DFT results

monoclinic tungsten dioxide
functional: BLYP
energy of formation: -2.07 eV per atom
expt.: formation enthalpy = -590.1 kJ/mol

C15 TaCo2 [Fd-3m]
functional: MS2
energy of formation: -0.15 eV per atom

cesium arsenide [P6₃cm, No. 185]
functional: BEEF-vdW
energy of formation: -0.29 eV per atom

monticellite (calcium magnesium orthosilicate) [Pnma, No. 62]
functional: revPBE+D3
energy of formation: -2.98 eV per atom
expt.: formation enthalpy = -2262.7 kJ/mol (monticellite, 298.15 K)

PbCl2-type thorium disulfide
functional: revTPSS
energy of formation: -2.08 eV per atom
expt.: formation enthalpy = -626.3 kJ/mol (298 K)

hexagonal iron germanide
functional: RPBE
energy of formation: -0.09 eV per atom

full-Heusler MnPd₂Sn
functional: DFT (PBE)
energy of formation: -0.38 eV per atom

2H-zinc sulfide
functional: rVV10
energy of formation: -0.86 eV per atom
expt.: ZnS (sphalerite, F-43m): formation enthalpy = -202.9 kJ/mol (298 K)

filled skutterudite CeRu₄Sb₁₂
functional: r2SCAN+rVV10
energy of formation: -0.40 eV per atom

cubic Laves phase Ir₂Sc
functional: rev-vdW-DF2
energy of formation: -0.74 eV per atom
expt.: formation enthalpy = -198.9 kJ/mol (powder, direct synthesis calorimetry)

B₃Cr₅ [I4/mcm, No. 140]
functional: r2SCAN+rVV10
energy of formation: -0.30 eV per atom
expt.: formation enthalpy = -0.3225 eV/atom (tetragonal, 298 K)

CaB6 [Pm-3m]
functional: PBE0
energy of formation: -0.43 eV per atom
expt.: formation enthalpy = -28.6 kcal/mol (298 K)

tetragonal AuCsI₃ perovskite
functional: r2SCAN, corrected for spin-orbit coupling
energy of formation: -0.83 eV per atom

barium zinc fluoride [Cmc2₁, No. 36]
functional: B3LYP
energy of formation: -3.41 eV per atom

cubic vacancy-ordered double perovskite rubidium hexaiodotellurate
functional: DFT (LDA)
energy of formation: -0.76 eV per atom

CuGeLa₃Se₇ [P6₃, No. 173]
functional: HSEsol
energy of formation: -1.64 eV per atom